1. Mo₈W₂NbTa in P-1, (100) in-plane biaxial strain of -1.2%: r2SCAN meta-GGA volume 15.8 Å³/atom
2. ScLaSb in P4/nmm: DFT-LDA density of states within about 0.4 eV of the Fermi level 1.254 states/eV per atom
3. Ca6Mg2CuAg3 in I4mm: AM05 (remark: doubtful: it includes the strain energy of another functional's geometry) energy of mixing from Ca3MgAg2 and Ca3MgCu2 in the P4/mmm structure 3.952 meV/atom
4. Ti2TaNb3 in Cmmm, on the lattice of Ti2TaMo3: HSE06 hybrid DFT calculated band gap 0.00 eV
5. In₂Au₂Sb in P-3m1: BEEF-vdW energy of formation -0.09 eV/atom
6. SrZn2Y in Fm-3m: DFT-LDA energy of formation -0.19 eV/atom
7. Mn₃CrHf₂ in R-3m, +1.5% strain applied along the [1-100] axis: DFT (PBEsol) density of states within about 0.2 eV of the Fermi level 0.939 states/eV per atom, spin polarisation near the Fermi level 33.20 %, largest spin moment on one atom 1.061 μB, energy relative to the unstrained cell 1.745 meV/atom, uniaxial stress, positive in tension 2.813 GPa
8. InSc₂Mg in Fm-3m: r2SCAN meta-GGA volume 22.3 Å³/atom
9. BaInO6I in P312: B3LYP calculated band gap 4.17 eV
10. Y₃LaSb₂Se₂ in Pm, (100) in-plane biaxial strain of -0.5%: r2SCAN meta-GGA density of states within about 0.2 eV of the Fermi level 0.398 states/eV per atom, energy relative to the unstrained cell 0.458 meV/atom, mean in-plane stress, positive in tension -0.513 GPa
11. CuTa₃ in P4/mmm: HSE06 hybrid DFT (remark: without LO-TO splitting) top optical phonon 177 cm-1
12. Cu₃Rh₂Ba in P6/mmm: optB88-vdW (remark: doubtful: it includes the strain energy of another functional's geometry) energy of formation -0.05 eV/atom
13. LN-type TiZnO₃, (0001) in-plane biaxial strain of +1.5%: DFT-LDA energy relative to the unstrained cell 5.239 meV/atom, mean in-plane stress, positive in tension 5.874 GPa
14. HfGe₃O₈ in P2/m: GAM volume 10.6 Å³/atom
15. Ga₂Ir₂Gd in I4/mmm: DFT (PBEsol) bulk modulus 147 GPa
16. AlLa₃ in Pm-3m: PET-OMAD-S (machine-learned potential) longitudinal speed of sound in a polycrystal 3.176 km/s, transverse speed of sound in a polycrystal 1.637 km/s, elastic Debye temperature 177.2 K; vs expt.: Debye temperature 160 K (single crystal, calorimetric, T^3 term of the low-temperature heat capacity in 5 T)